Computed values

At the HSE06 level, WY2O6 in P42/mnm, No. 136 shows a computed band gap of 4.1 eV.

At the HSE06 level, Sb2AsSe2 in C2/m, No. 12 shows a computed band gap of 0.4 eV.

At the HSE06 level, Ga7AlSb8 in F-43m shows a computed band gap of 0.9 eV.

According to r2SCANh, Si15C16P in Pm, No. 6 has a computed band gap of 0.0 eV.

At the HSE06 level, Na2La2AgB3O9 in Ima2, No. 46 shows a computed band gap of 4.7 eV.

At the r2SCAN+rVV10 level, PtPdRb2S3 in Fmmm, No. 69 shows a computed band gap of 1.3 eV.

At the r2SCAN+rVV10 level, In4Se3 in Pnnm, No. 58 shows a computed band gap of 0.4 eV. In the lab, it shows a band gap of 0.65 eV.

According to HSE06, Al2Ge2O7 in Fdd2, No. 43 has a computed band gap of 5.4 eV.